DFT results

WO3 in P21/c; DFT-PBEsol; lattice constant a 5.343 Å; lattice constant c 7.716 Å; β of the conventional cell 90.41 °
InAlNSb in P3m1; DFT-PBEsol; lattice constant a 3.874 Å; lattice constant c 6.554 Å; density 5.410 g/cm³; mean distance to the nearest neighbour 2.155 Å; shortest distance between two atoms 1.863 Å
Ti in Cmcm; DFT-PBEsol; lattice constant a 2.894 Å; lattice constant b 5.016 Å; lattice constant c 4.584 Å; density 4.779 g/cm³; mean distance to the nearest neighbour 2.836 Å; mean distance from Ti to its 12 nearest neighbours 2.866 Å [expt.: Ti (α, hexagonal, P63/mmc): density = 4.505 g/cm³ (293 K)]
Re7B3 in P63mc, tungsten replacing rhenium (W_Re) (site 3 of 3), 7.14% W doping; DFT-PBEsol; lattice constant a 7.490 Å; lattice constant c 4.902 Å; mean distance from the doped site to its 2 nearest neighbours 2.280 Å; change in volume per atom 0.463 %
NaMg4Sc in F-43m; DFT-PBEsol; lattice constant a 8.401 Å
Ge3Si3N8 in Pm, carbon replacing nitrogen (C_N) (site 4 of 8), 1 in every 16 substituted; DFT-PBEsol; lattice constant a 7.817 Å; lattice constant b 3.010 Å; lattice constant c 7.880 Å; mean distance from the doped site to its 3 nearest neighbours 1.861 Å; change in volume per atom 1.112 %
GeBiInTe4, lead replacing bismuth (Pb_Bi) in a sheet, in-plane biaxial strain ε = +1%, substitution fraction 1/4; DFT-PBE; lattice constant a 4.377 Å; height between the outermost atoms 10.63 Å; mean distance from the doped site to its 6 nearest neighbours 3.247 Å; change in area per atom 0.000 %
InGa2As3 in P3m1; DFT-PBE; lattice constant a 4.174 Å; lattice constant c 10.25 Å; density 5.141 g/cm³; mean distance to the nearest neighbour 2.522 Å; shortest distance between two atoms 2.491 Å
Hg2ZnTe3 in Imm2, Bi substituting for Te (next to 2 Hg and 2 Zn), 16.7% Bi; DFT (r2SCAN); lattice constant a 4.530 Å; lattice constant b 13.71 Å; lattice constant c 6.437 Å; mean distance from the doped site to its 4 nearest neighbours 2.767 Å; change in volume per atom 0.912 %
Mg4GeSnO8 in P3m1, silver replacing magnesium (Ag_Mg) (site 2 of 2), 1 in every 8 substituted; DFT-PBE; lattice constant a 6.208 Å; lattice constant c 5.165 Å; mean distance from the doped site to its 6 nearest neighbours 2.350 Å; change in volume per atom 3.270 %
PtTe in R-3m, ε_biaxial = +1%, strain plane (0001); DFT-PBEsol; lattice constant a 4.002 Å; lattice constant c 19.62 Å [expt.: unstrained PtTe (R-3m): a = 3.958, c = 19.819 Å (295 K, powder X-ray diffraction)]
ZrSn2Se6 in C2/m; rev-vdW-DF2; lattice constant a 14.20 Å; lattice constant b 3.830 Å; lattice constant c 8.923 Å; density 5.642 g/cm³; mean distance to the nearest neighbour 2.716 Å; β of the conventional cell 103.3 °
A15 Nb3Ga; DFT (r2SCAN); lattice constant a 5.160 Å [expt.: a = 5.171 Å (Cr3Si type, annealed)]
Ga2AlPAs2 in P3m1, tin replacing arsenic (Sn_As) (next to 4 Ga), 1 in every 8 substituted; DFT-PBE; lattice constant a 4.017 Å; lattice constant c 9.949 Å; mean distance from the doped site to its 4 nearest neighbours 2.602 Å; change in volume per atom 2.168 %
WSiC2 in P3m1, B substituting for C (next to 3 Si and 1 W), 1 in 18; DFT-PBEsol; lattice constant a 3.111 Å; lattice constant c 5.565 Å; mean distance from the doped site to its 4 nearest neighbours 1.986 Å; change in volume per atom 0.971 %
TiSnSSe3 in P3m1; PBE+D3(BJ); lattice constant a 3.652 Å; lattice constant c 11.74 Å
Sn3SiGe4 in P-43m; DFT-PBE; lattice constant a 6.052 Å
Mg2Zn3O5 in Imm2; DFT-PBEsol; lattice constant a 3.233 Å; lattice constant b 16.09 Å; lattice constant c 4.561 Å
YAl2Ge2 in P-3m1, As substituting for Ge, 1 in 12; DFT-PBEsol; lattice constant a 4.254 Å; lattice constant c 6.493 Å; mean distance from the doped site to its 4 nearest neighbours 2.567 Å; change in volume per atom 0.310 %
Ti3AlC in R-3m, nitrogen replacing carbon (N_C), 1 in every 7 substituted; DFT (r2SCAN); lattice constant a 5.881 Å; lattice constant c 7.203 Å; mean distance from the doped site to its 6 nearest neighbours 2.065 Å; change in volume per atom -0.588 %
TiMoS4 in P-6m2; PBE+D3(BJ); lattice constant a 3.217 Å; lattice constant c 11.86 Å
CoCuAl in F-43m, cadmium replacing aluminum (Cd_Al), 1 in every 8 substituted; DFT-PBE; lattice constant a 5.588 Å; mean distance from the doped site to its 4 nearest neighbours 2.499 Å; change in volume per atom 2.214 %
β-Li3PO4 in Pmn21, manganese replacing lithium (Mn_Li) (site 1 of 2), 16.7% Mn doping; DFT (r2SCAN); lattice constant a 6.207 Å; lattice constant b 5.252 Å; lattice constant c 4.863 Å; mean distance from the doped site to its 4 nearest neighbours 2.123 Å; change in volume per atom 4.014 %
AgInCl4 in P-1; PBE+D3(BJ); lattice constant a 3.819 Å; lattice constant b 6.216 Å; lattice constant c 6.814 Å; density 4.024 g/cm³; mean distance to the nearest neighbour 2.563 Å; mean distance from In to its 6 nearest neighbours 2.563 Å